First-principles data

Formula	Space group	System	Functional	Remark	Result	observed
trigonal dititanium carbide	R-3m	-	PBEsol	-	cell volume per atom 13 Å³/atom	-
MgO (magnesia)	Fm-3m	uniaxial strain ε = -1.5% along [110]	PBE+D3(BJ)	-	cell volume per atom 9 Å³/atom	unstrained MgO (Fm-3m): volume 9.34 Å³/atom (diffraction)
K2BiPb3	R-3m	-	PBEsol	doubtful	density of states within about 0.2 eV of the Fermi energy 0.480 states/eV per atom	-
Zr5Al2C3	R-3m	+1% equibiaxial strain in (0001), other strain components zero	r2SCAN	-	density of states within about 0.2 eV of the Fermi energy 0.247 states/eV per atom	-
Nb3TiO8	P2/m	+1.5% uniaxial strain along [001]	PBEsol	-	density of states within about 0.4 eV of the Fermi energy 0.463 states/eV per atom; strain energy 1.079 meV per atom; longitudinal stress in uniaxial tension (+) or compression (−) 2.117 GPa	-
GeSi4C5	I-4	-3% uniaxial strain along [110]	LDA	-	calculated direct gap Eg,dir 1.691 eV	-
GeSb2Se4	-	two-dimensional (2D) nanosheet	HSE06	doubtful: the step to a band edge, which was taken from another method's bands, may not hold here	calculated bandgap 0.5 eV	-
Cu4MgGa	P-6m2	pressurized to 10 GPa	PBEsol	-	unit-cell edge length a 4.099 Å; length of lattice vector c 4.992 Å; D_calc 7.960 g/cc; mean nearest-neighbour distance 2.403 Å; mean distance d_avg of the 11 nearest atoms from the Ga site 2.556 Å	-